trigonal Mo4SSe5Te2 (space group P3m1), ordered, space group P3m1, 12% unlike pairs by DFT (PBEsol) (remark: doubtful: the gap is so narrow that the bands may be inverted) -> effective mass of electrons 0.61 m₀
hexagonal AlBN2 (space group P-6m2), P = 1 GPa by PBEsol0 -> calculated electronic band gap 4.1 eV
α-cristobalite SiO2 (space group P43212) by DFT-LDA -> harmonic average of the effective mass of holes over crystal directions 1.918 m₀
tetragonal silver(II) oxide (AgO) (space group I4_1/a), under biaxial strain of +1.5% in the (100) plane by DFT (PBEsol) -> average volume per atom 13 A^3/atom [experimental value: unstrained AgO (I41/a): volume 13.31 Å³/atom (diffraction)]
trigonal Tl2LiInCl6 (thallium lithium indium chloride) (space group P-3m1), -1% uniaxial deformation along [0001] by DFT (PBE) -> average volume per atom 29 A^3/atom
cubic LiSrTiH6 (lithium strontium titanium hydride) (space group F-43m) by PET-OMat-S+D3(BJ) (machine-learned potential) -> frequency of the lowest Γ-point optical mode (negative values denote imaginary frequencies) 160.7 1/cm
monoclinic O7ScSi2Y (space group C2/c), ordered, space group C2, 33% unlike pairs by LAK (remark: doubtful: it includes the strain energy of another functional's geometry) -> E_rel (reference: C2 ordering, 100% unlike pairs) 21.13 meV per atom
orthorhombic Sn2Si3 (tin silicide) (space group Imm2) by DFT (r2SCAN) (remark: doubtful: so small a gap may close between the k-points) -> calculated electronic band gap 0.1 eV